Computed values

[MACE-MPA-0 (machine-learned potential)] In3Se2S in Immm: GH = 15.69 GPa, Young's modulus (Voigt–Reuss–Hill average) = 39.03 GPa, Poisson's ratio νH in the Hill approximation = 0.244, polycrystalline longitudinal sound velocity = 2.817 km s⁻¹, transverse acoustic velocity vT in polycrystalline form = 1.639 km s⁻¹, Debye temperature from elastic wave velocities = 184.3 K
[SevenNet-0 (machine-learned potential)] Li3 O4 Sb1 in #139: average volume per atom = 10 Å3/atom; vs lab value: Li3 O4 Sb1 (P2/c): volume 9.49 Å³/atom (293 K, diffraction)